Simulation summary

Formula & Symmetry & Case & Method & Remark & Electron affinity (EA) [eV] & measured \\
\hline
ordered WSe$_{0.5}$Te$_{1.5}$ & P2/m, #10 & free-standing 2D crystal, 1L & HSE06 & doubtful & 3.64 & - \\
orthorhombic CsIO$_{4}$(001) & Pnma, #62 & slab thickness = 7.2 Å & r2SCAN+rVV10 & - & 4.24 & - \\
InPSr(100) & Pnma, #62 & slab thickness = 3.7 Å & SCAN+rVV10 & - & 3.23 & - \\
O$_{3}$SrZr(110) & C2/c, #15 & slab thickness = 11.1 Å & PBEsol & - & 2.32 & - \\
Al$_{3}$AsSb$_{2}$(100) & I-4m2, #119 & slab thickness = 6.4 Å & TASK & - & 4.67 & - \\
ordered MoSe$_{0.5}$Te$_{1.5}$ & P2/m, #10 & free-standing 2D crystal, 1L & r2SCAN & doubtful & 3.72 & - \\
I$_{4}$MgV & P2/m, #10 & free-standing 2D crystal, 2-layer slab & rVV10 & - & 3.56 & - \\
InNOZn(100) & Pca2$_{1}$, #29 & slab thickness = 8.8 Å & HSE06 & - & 4.43 & - \\
GeMg$_{2}$O$_{6}$Si(010) & P2$_{1}$/c, #14 & slab thickness = 5.0 Å & r2SCAN & - & 2.99 & - \\
ClO$_{2}$SbSr(100) & Cmcm, #63 & slab thickness = 8.5 Å & HSE12 & - & 3.57 & - \\
O$_{2}$Zr(001) & C2/m, #12 & slab thickness = 13.0 Å & r2SCAN & - & 3.75 & O2Zr (phase not stated): electron affinity = 2.5 eV \\
Mg2CdZnTe4 & R3m & (11-20) surface, 6.7 Å film & optB88-vdW & - & 3.46 & - \\
Sc2Se3 & - & sheet & PBEsol & - & 4.96 & - \\
Li3As & P63/mmc & (0001) surface, 7.8 Å film & r2SCAN & - & 1.41 & - \\
BaHgAsF & P4/nmm & (100) surface, 4.4 Å film & TM & - & 3.16 & - \\
MoTe$_{2}$ & P-6m2, #187 & free-standing 2D crystal, 2-layer slab & HSE06 & - & 3.73 & MoTe2 (P63/mmc): electron affinity = 4.14 eV (film, 5.6 nm, UPS valence edge combined with the Tauc gap) \\